We ran WC on YbHg2P2 [P-3m1] (remark: doubtful: the average over energy may be far from the value at the Fermi level itself, and can even change the other way) and found that its electronic density of states near the Fermi level (within about 0.2 eV) is 0.499 states/eV per atom.
We ran HSE03 on Ir<sub>2</sub>As<sub>3</sub>N [P2<sub>1</sub>, No. 4] and found that its computed band-gap energy is 0.75 eV.
We ran MS1 on AlZnTi [P6<sub>3</sub>/mmc, No. 194] (under uniaxial strain of +2% in the [1-100] direction, other dimensions fixed) (remark: doubtful) and found that its electronic density of states near the Fermi level (within about 0.2 eV) is 0.486 states/eV per atom.
When tin disulfide [R-3m, No. 166] is calculated with DFT (r2SCAN), the computed E<sub>g</sub>^dir is 1.599 eV. In the lab, SnS2 (CdI2 type, P-3m1) shows a smallest direct gap of 2.88 eV (single crystal, forbidden direct transitions, optical absorption).
When AgPt<sub>6</sub>Fe [P4/mmm, No. 123] is calculated with EAM (force field), the bulk elastic modulus is 262 GPa.
We ran SevenNet-0 (machine-learned potential) on AgScBa<sub>2</sub>O<sub>4</sub> [P4/mmm, No. 123] and found that its modulus of rigidity (Hill average) is 31.94 GPa, its aggregate Young's modulus Y (VRH) is 84.00 GPa, its elastic stiffness constant C<sub>11</sub> is 146.0 GPa, its elastic stiffness constant C<sub>12</sub> is 40.32 GPa, its elastic stiffness constant C<sub>13</sub> is 35.31 GPa and its elastic stiffness constant C<sub>33</sub> is 168.2 GPa.
When Mn2FeAs [F-43m] (-0.5% uniaxial strain along [111]) is calculated with DFT (PBEsol), the lattice constant a is 5.633 angstrom, the D<sub>calc</sub> is 8.945 g/cm3, the average nearest-neighbour interatomic distance is 2.427 angstrom, the shortest As–neighbor distance in the first coordination shell is 2.425 angstrom, the maximum first-shell As–neighbour separation r<sub>max</sub> is 2.443 angstrom and the average Poisson strain is 0.138 %.
We ran PET-MAD-S 1.6 (machine-learned potential) on Au<sub>3</sub>CuAg<sub>2</sub> [P3m1, No. 156] and found that its modulus of rigidity (Hill average) is 28.96 GPa, its aggregate Young's modulus Y (VRH) is 80.31 GPa, its elastic stiffness constant C<sub>11</sub> is 165.9 GPa, its elastic stiffness constant C<sub>12</sub> is 108.2 GPa, its elastic stiffness constant C<sub>13</sub> is 86.70 GPa and its elastic stiffness constant C<sub>33</sub> is 167.8 GPa.
We ran hybrid DFT (HSE06) on Zr2CoAs2 [P63/mmc] and found that its V/N is 17.3 A^3/atom.
When BiHgBaNa [F-43m, No. 216] ((111) in-plane biaxial strain of +1.5%, no out-of-plane cell relaxation) is calculated with QSGW, the computed E<sub>g</sub>^dir is 1.280 eV.
We ran rSCAN on PtS [P42/mmc] (+1.5% biaxial strain in the (001) plane, other dimensions held) and found that its electron band mass is 1.01 mₑ.
When IrLi<sub>2</sub>AgH<sub>6</sub> [P-3m1, No. 164] is calculated with HSEsol, the computed band-gap energy is 2.93 eV.
We ran DFT (r2SCAN) on MoWO<sub>5</sub> [Pmma, No. 51] and found that its V/N is 12.0 A^3/atom.
We ran hybrid DFT (HSE06) on GaHgZnV [Amm2, No. 38] and found that its computed band-gap energy is 0.00 eV.
We ran hybrid DFT (HSE06) on Al<sub>2</sub>InP<sub>2</sub>Sb [Cm, No. 8] and found that its computed E<sub>g</sub>^dir is 1.716 eV.
When Pb<sub>4</sub>La<sub>3</sub> [Immm, No. 71] is calculated with DFT (r2SCAN), the D<sub>calc</sub> is 8.636 g/cm3, the average nearest-neighbour interatomic distance is 3.233 angstrom, the lattice constant a is 4.525 angstrom, the unit cell dimension b is 4.814 angstrom, the length of lattice vector c is 21.99 angstrom and the first-shell ⟨d⟩ at the Pb site is 3.126 angstrom.
We ran DFT (r2SCAN) on BiAu<sub>2</sub>Sr<sub>2</sub> [P4/mbm, No. 127] and found that its D<sub>calc</sub> is 9.015 g/cm3, its average nearest-neighbour interatomic distance is 3.022 angstrom, its lattice constant a is 8.203 angstrom, its length of lattice vector c is 4.261 angstrom and its shortest interatomic distance involving Au is 2.757 angstrom.
When PbFeBa<sub>2</sub>O<sub>6</sub> [Fm-3m, No. 225] (at p = 6 GPa) is calculated with PBEsol+DMFT (remark: not the ground state), the maximum long-time d-shell magnetic moment in the paramagnetic phase is 3.684 μ_B and the maximum equal-time d-shell moment is 3.854 μ_B.
We ran DFT (r2SCAN) on MgZn2 [C2/c] and found that its V/N is 16.3 A^3/atom. Experiment gives MgZn2 (P63/mmc) a volume of 16.23 Å³/atom (diffraction).
We ran hybrid DFT (HSE06) on Li6PO5Br [F-43m] and found that its computed band-gap energy is 7.04 eV.
We ran hybrid DFT (HSE06) on Ni<sub>9</sub>Y<sub>2</sub>Mg [R3m, No. 160] ((10-10)-plane biaxial strain: -1.5%) and found that its computed band-gap energy is 0.00 eV.
We ran DFT (PBEsol) on Cu<sub>2</sub>MgBaP<sub>2</sub> [P-3m1, No. 164] ((10-10)-plane biaxial strain: -1.5%) and found that its electronic density of states near the Fermi level (within about 0.2 eV) is 0.098 states/eV per atom, its elastic strain energy is 3.755 meV atom⁻¹ and its half-trace of the in-plane stress tensor (compression negative) is -2.174 GPa.
We ran hybrid DFT (HSE06) on Al<sub>15</sub>AgNi<sub>2</sub>Mo<sub>3</sub> [Cm, No. 8] (remark: doubtful: the cell isn't fully relaxed) and found that its V/N is 15.3 A^3/atom.
We ran HSE03 on WFeP<sub>2</sub> [P6<sub>3</sub>/mmc, No. 194] and found that its computed band-gap energy is 0.00 eV.